DFT results

indium phosphide(1 1 0) slab, 6.2 Å film
functional: HSEsol
calculated band gap: 1.10 eV
observed: bulk InP (F-43m): band gap 1.35 eV (300 K)

monoclinic ordered Ge0.5Si0.5O2(0 0 1) slab in P2_1, 21.4 Å film
functional: r2SCAN
calculated band gap: 3.57 eV

monoclinic HfGe2Si3N8 in Cm
functional: HSE06
calculated band gap: 2.76 eV

rhombohedral ordered Sn0.5Ge0.5S0.5Se0.5(11-20) slab in R3m, 4.0 Å film
functional: PBEsol
calculated band gap: 1.09 eV

monoclinic Si2GeO6 in C2
functional: PBE+D3
calculated band gap: 4.57 eV

silver, (0001) thin film, about 7 Å thick, with In for the outermost Ag
functional: PBE+D4
calculated band gap: 0.00 eV

w-BN in P63mc, (11-20) surface, 12.7 Å film
functional: TPSS
calculated band gap: 4.16 eV
observed: bulk BN (hexagonal, P63/mmc): band gap 6.0 eV

cubic SrCaOsH6 in F-43m
functional: HSE06
calculated band gap: 3.90 eV

rhombohedral AlGaMgO4(11-20) slab in R3m, 4.7 Å film
functional: MS2
calculated band gap: 3.09 eV

orthorhombic ordered Ta0.25Nb0.75Ru in Cmmm
functional: r2SCAN
calculated band gap: 0.00 eV

orthorhombic ordered Cd0.75Zn0.25Te0.25Se0.75 in Amm2
functional: HSE06@PBE
calculated band gap: 1.36 eV

scheelite-type zirconium germanate
functional: rSCAN
calculated band gap: 4.56 eV

ThCr2Si2-type BaPd2As2(1 0 0) slab, 8.9 Å film
functional: vdW-DF-cx
calculated band gap: 0.00 eV
observed: bulk BaPd2As2 (I4/mmm): band gap 0 eV (a metal, no gap)

tetragonal TiVO4 in P-42_1m
functional: r²SCAN+rVV10
calculated band gap: 0.00 eV

monoclinic ordered In0.5Al0.5N in Cm
functional: PBE+D3(BJ)
calculated band gap: 1.20 eV
observed: In0.5Al0.5N (alloy, wurtzite, P63mc): optical gap 2.56 eV (film, sputtered on sapphire, degenerate n-type 10^20-10^21 cm-3, Burstein-Moss shifted)

trigonal TlGaSeTe in P-3m1, 2D form, 2 layers
functional: PBE+D3
calculated band gap: 0.00 eV

trigonal Tl9SbAs2S9 in P3m1
functional: HSE06@PBE
calculated band gap: 1.95 eV

AgTlTe in Pnma, (010) surface, 7.4 Å film
functional: PBEsol
calculated band gap: 0.91 eV

hexagonal SnSSe in P6_3mc, 2D form, 1 layer
functional: HSE06@PBE
calculated band gap: 1.59 eV
observed: SnSSe (alloy, P-3m1): band gap 1.59 eV (nanostructure, diffuse reflectance)

monoclinic ordered Hf0.5Ti0.5SSe in Pm, 2D form, 1 layer
functional: PBE
remark: doubtful: the gap is so narrow that the bands may be crossed or inverted
calculated band gap: 0.02 eV

gold(3 1 1) slab, 3.7 Å film
functional: PBEsol
calculated band gap: 0.00 eV
observed: bulk Au (Fm-3m): band gap 0 eV (a metal, no gap)

lead, (001) thin film, about 7 Å thick
functional: PBEsol
calculated band gap: 0.00 eV

cubic lithium aluminum hydride(1 1 0) slab in P-43m, 5.7 Å film
functional: PBEsol
calculated band gap: 4.40 eV

trigonal TiSnSe(11-20) slab in P3m1, 8.4 Å film
functional: LDA
calculated band gap: 0.00 eV

rhombohedral ordered Cd0.4Zn0.6S in R3m
functional: rev-vdW-DF2
calculated band gap: 1.15 eV

hexagonal tungsten disulfide in P6_3/mmc, 2D form, 4 layers
functional: PBE0@PBE
calculated band gap: 2.18 eV
observed: WS2 (monolayer, P63/mmc): band gap 2.5 eV (monolayer, film, scanning tunnelling spectroscopy)

zinc-blende ZnS in F-43m, (110) surface, 11.4 Å film
functional: r²SCAN+D4
calculated band gap: 2.93 eV
observed: bulk ZnS (β, F-43m): band gap 3.66 eV

rhombohedral ordered Cd0.5Zn0.5SnO3 in R3
functional: PBE0@PBE
calculated band gap: 3.38 eV

hexagonal NbSiC2 in P6_3mc
functional: r²SCAN+rVV10
calculated band gap: 0.00 eV

TaW in Cmme, (110) surface, 9.2 Å film
functional: PBEsol
calculated band gap: 0.00 eV

wurtzite aluminum phosphide in P6_3mc
functional: LDA
calculated band gap: 1.79 eV
observed: AlP (F-43m): band gap 2.45 eV (300 K, indirect absorption edge)

Ag3In, (10-10) thin film, about 8 Å thick, with Sb for the outermost In
functional: WC
calculated band gap: 0.00 eV